Simulation summary

Crystal & Symmetry & Method & Result & lab value \\
\hline
InBr (indium monobromide) & Cmcm & LDA & V/N 28.6 Å³ per atom & volume = 32.67 Å³/atom (diffraction) \\
zinc-blende indium monoarsenide & - & rVV10 & formation energy from the elements -0.20 eV/atom & formation enthalpy = -58.6 kJ/mol (298 K) \\
LuCo$_3$B$_2$ & P6/mmm & r2SCAN & longitudinal sound speed 6.47 km s⁻¹; transverse elastic wave velocity 3.82 km s⁻¹; Θ$_D$ 576 K & Debye temperature = 476 K (calorimetric, specific heat) \\
α-bismuth iron oxide & - & r2SCAN0 & a-axis length 5.560 Å; c 13.881 Å & a = 5.581, c = 13.876 Å (rhombohedral perovskite, powder, calcined at 800 C, multiphase sample, XRD Rietveld) \\
chalcostibite CuSbS2 & Pnma & LDA & formation energy from the elements -0.31 eV/atom & formation enthalpy = -127 kJ/mol (at 298 K, by electromotive force measurements) \\
Ba$_3$MgTa$_2$O$_9$ (barium magnesium tantalum oxide) & P-3m1 & optB86b-vdW & formation energy from the elements -3.25 eV/atom & - \\
LuAu$_2$ & I4/mmm & PBEsol & V/N 19.3 Å³ per atom & - \\
CsGdZnTe$_3$ & Cmcm & r2SCAN & spin magnetic moment μ$_S$ on the gadolinium atom 7.03 μB & - \\
orthorhombic cupric telluride & - & optB86b-vdW & V/N 22.6 Å³ per atom & volume = 21.37 Å³/atom (diffraction) \\
hexagonal hafnium diboride & - & r2SCANh & formation energy from the elements -1.09 eV/atom & formation enthalpy = -328.5 kJ/mol (298 K, fluorine bomb calorimetry) \\
zircon-type YAsO4 & I41/amd & r2SCANh & V/N 13.0 Å³ per atom & volume = 12.40 Å³/atom (diffraction) \\
chalcopyrite manganese germanium diarsenide & - & rev-vdW-DF2 & formation energy from the elements 0.04 eV/atom & - \\